## MgLiCuGeSTe3 in P1
evGW@r2SCAN results
calculated smallest valence-to-conduction band gap at the same k-point: 1.749 eV
median ħω of optical transitions: 5.357 eV

## calcium platinum nickel phosphide (Ca2PtNi3P4) in P-4m2, tetragonal
DFT (PBEsol) results
DOS within ~0.2 eV of EF: 0.525 states/eV per atom

## SnBr2 in Pnma, -1.5% uniaxial strain along [001]
GW (G0W0@r2SCAN) results
calculated band-gap energy: 3.57 eV
expt.: unstrained SnBr2 (Pnma): band gap = 3.4 eV (powder, 300 K, diffuse reflectance)

## Zr-Zn compound Zr6Zn7 in R-3m, rhombohedral
r2SCAN meta-GGA results
ΔHf: -0.30 eV atom⁻¹

## nickel indium tin sulfide (Ni3InSnS2) in R-3m, rhombohedral, biaxial ε∥ = +1.5%, (0001) plane
PET-MAD-S 1.6 (machine-learned potential) results
mean atomic volume: 16.5 Å3/atom

## Pd4AuNiSn4 in Pm
r2SCAN meta-GGA results
modulus of rigidity (Hill average): 31.63 GPa
Hill-averaged Young's modulus: 87.34 GPa
polycrystalline Poisson's ratio ν (Hill average): 0.381
longitudinal acoustic velocity (polycrystalline average): 3.998 km/s
shear sound speed (polycrystalline): 1.754 km/s
θD from the mean sound velocity: 222.2 K

## W2Mo2SeTe7 in P3m1, trigonal, +2% [1-100] uniaxial strain
rev-vdW-DF2 results
calculated band-gap energy: 0.32 eV

## Ru4CoCu3Al8 in Amm2
optPBE-vdW results
DOS within ~0.4 eV of EF: 0.421 states/eV per atom